Computed values

According to DFT (PBEsol), Sn2GeSeTe2 in P3m1 has a computed smallest direct gap of 0.208 eV. At the vdW-DF-C09 level, Sb3GaSe3STe2 in Cm shows a volume of 26.8 Å³ per atom. At the DFT (PBE) level, the (100) surface of Ga2AlAs3 in I-4m2 (6.1 Å film) shows an electron affinity of 4.78 eV. According to DFT (PBE), Cs2TeSe2 in Cmc2_1 has a formation energy of -0.86 eV per atom. According to DFT (PBEsol), a (001)-oriented surface of ZrGaH3 in Cmcm (8.2 Å thick layer) has a work function of 4.40 eV. According to HSE06 hybrid DFT, SiGeO4 in C222_1 (remark: doubtful: it includes the strain energy of another functional's geometry) has an energy of mixing from SiO2 and GeO2 in the P41212 structure of 14.88 meV/atom. According to r2SCAN meta-GGA, Si3C2Sn in Cmc2_1 has a density of states within about 0.4 eV of the Fermi level of 0.208 states/eV per atom. According to MACE-MPA-0 (machine-learned potential), InGaN2 in Cm has a formation energy of -0.21 eV per atom. At the DFT (PBEsol) level, a neutral Ge-on-Si antisite (site 2 of 3) in GeSi7 in R3 (32-atom cell, Si-rich) shows a formation energy of -0.99 eV. At the r2SCAN+rVV10 level, the point defect P_{Se} (next to 3 W) in NbWSe4 in P-6m2 (25% P doping) shows a lattice constant a of 3.399 Å, a lattice constant c of 12.53 Å, a mean distance from the doped site to its 3 nearest neighbours of 2.402 Å and a change in volume per atom of -2.528 %. According to DFT (PBE), a sheet of MoSSe in P-3m1 (1 layer) has a computed smallest direct gap of 1.595 eV. According to DFT (PBE), the point defect Bi_{Ag}[0] in BiAgSeTe in R3m (28-atom supercell, referenced to the pure elements) has a formation energy of 0.74 eV. At the DFT-LDA level, Ti3Rh5 in Pbam (remark: doubtful: the average over energy may be far from the value at the Fermi level itself, and can even change the other way) shows a density of states within about 0.4 eV of the Fermi level of 0.543 states/eV per atom. According to DFT (PBEsol), Ni3In2Bi2 in C2/m has a density of states within about 0.2 eV of the Fermi level of 0.530 states/eV per atom. At the DFT (PBE) level, the point defect Br_{S} (next to 3 Ti) in TiSnS4 in P-3m1 (-1.2% biaxial strain in the (0001) plane, 1/16 doping) (remark: doubtful) shows a net spin moment of the cell of 0.000 μB and a largest spin moment on one atom of 0.000 μB. At the DFT (PBE) level, a (11-20)-oriented surface of CdGePAs in R3m (8.2 Å thick layer) (remark: doubtful: it includes the strain energy of another functional's geometry) shows a surface energy of 0.37 J/m². According to HSE06 hybrid DFT, rock salt CaSe in Fm-3m has a computed smallest direct gap of 4.094 eV. Measurements on it find a smallest direct gap of 4.9 eV (NaCl type, single crystal, 2 K, direct gap at X point). According to SevenNet-0 (machine-learned potential), cubic Mg2Sn has a volume of 26.4 Å³ per atom. Experimentally, it has a volume of 25.80 Å³/atom (diffraction). At the rev-vdW-DF2 level, a neutral Zr vacancy in D023 ZrAl3 in I4/mmm (40-atom cell, Al-rich) (remark: doubtful: it includes the strain energy of another functional's geometry) shows a formation energy of 0.56 eV. At the GFN1-xTB (tight binding) level, the point defect V_{S}[0] (site 5 of 5) in Nb2W2S5Se3 in P3m1 (36-atom supercell) shows a density of states within about 0.4 eV of the Fermi level of 0.552 states/eV per atom. According to DFT (PBE), the point defect Ga_{Al}[0] (site 1 of 5) in GaAl5PAs5 in Pm (24-atom supercell) has a mean outward shift of the defect site's first shell of neighbours of 0.009 Å and a largest shift of a host atom of 0.010 Å. According to SCAN, the (11-20) surface of LaCuOS in P-6m2 (8.0 Å film) (remark: doubtful: it includes the strain energy of another functional's geometry) has a surface energy of 0.23 J/m². At the PBE+D4 level, a (110)-oriented surface of GaP (11.5 Å thick layer) shows a surface energy of 1.10 J/m². When it is measured, the surface energy is 0.94 J/m² ((110) face, fracture energy, fracture experiments). At the DFT (PBEsol) level, the point defect In_{Zn} in TiPdZn2 in P4/mmm (12.5% In doping) shows a lattice constant a of 3.042 Å, a lattice constant c of 6.411 Å, a mean distance from the doped site to its 13 nearest neighbours of 2.868 Å and a change in volume per atom of 3.044 %.